Within HLE16, SnBr₃ (tin bromide) (R3̄, #148) is found to have a calculated bandgap energy of 2.43 eV. Within WC, ErP (Fm-3m) (+3.6% biaxial strain in the (110) plane, other dimensions held) (remark: not the ground state; doubtful: the run may have ended in a false, metastable or unconverged electronic or spin state) is found to have a net spin moment of 1.39 μ_B/atom. MAX-phase V₂GaC (under biaxial strain of -2.4% in the (101̄0) plane) was studied in HSEsol, where its V/N equals 10.9 Å^3/atom. Ni2In-type calcium dihydride (P6₃/mmc, #194) (relaxed from Cmcm) was studied in DFT-r2SCAN, where its E_f equals -0.61 eV atom⁻¹. Experiment gives CaH2 (Pnma) a formation enthalpy of -186.2 kJ/mol (298 K). Within MACE-MPA-0 (machine-learned potential), Ti₂Rh₄Ni₂B (titanium rhodium nickel boride) (I4/mmm, #139) (+1% strain applied along the [110] axis) is found to have a strain energy of 1.013 meV/atom and a σ_uniaxial (tensile > 0) of 2.506 GPa. Within PET-OMAD-S (machine-learned potential), Zr₂Nb₂Ta₄SiGe₃ (I4mm, #107) (+1.6% axial strain along [001] at fixed cross-section) is found to have a strain energy of 4.298 meV/atom and a σ_uniaxial (tensile > 0) of 4.923 GPa. C4H15B11Br6Si (P-1) was studied in HSE06+D3, where its V/N equals 13.6 Å^3/atom. Measurements on it find a volume of 13.51 Å³/atom (150 K, diffraction). Zn6SSe2Te3 (Amm2) was studied in DFT-r2SCAN, where its E_f equals -0.69 eV atom⁻¹. Within rVV10, CBrN (Pmmn, #59) (under biaxial strain of +0.8% in the (010) plane) is found to have a strain energy of 0.382 meV/atom and a direction-averaged in-plane stress σ_ip (positive for tension) of 0.347 GPa. SrYKSe₃ (strontium yttrium potassium selenide) (Cmcm, #63) was studied in DFT-PBEsol (remark: doubtful: the cell may not be fully relaxed), where its V/N equals 53.2 Å^3/atom. TiIr intermetallic (Pm3̄m, #221) (at 12 GPa) was studied in r2SCAN+rVV10 (remark: doubtful), where its average band velocity magnitude at E_F equals 3.036 10⁵ m/s. Within rev-vdW-DF2, Ta₂Mo₂S₇Te (P3m1, #156) is found to have a V/N of 19.5 Å^3/atom. Sc₆Bi₂SbSe₃ (C2/m, #12) was studied in DFT-HSE06, where its D(E) averaged from about 0.4 eV below to about 0.4 eV above E_F equals 0.399 states/eV per atom. SrGeF (R-3m) (+4.5% shear strain between [1-100] and [11-20]) was studied in DFT-r2SCAN, where its hole conductivity effective mass (directional harmonic mean) equals 0.771 m_0, its strain energy equals 4.943 meV/atom and its tangential stress equals 1.686 GPa. Within PET-OMat-S (machine-learned potential), NaSbSe₂ (R3̄m, #166) is found to have a stiffness matrix element C44 of 19.12 GPa, a Voigt-Reuss-Hill Poisson ratio ν_VRH of 0.264, an isotropic aggregate V_P of 3.635 km s⁻¹, a transverse wave speed c_T in a polycrystalline solid of 2.058 km s⁻¹ and a θ_D from elastic constants of 228.7 K. InHgGaF₆ (indium mercury gallium fluoride) (P312, #149) was studied in DFT-PBEsol, where its hole conductivity effective mass (directional harmonic mean) equals 1.149 m_0 and its median energy of optical excitations equals 5.335 eV.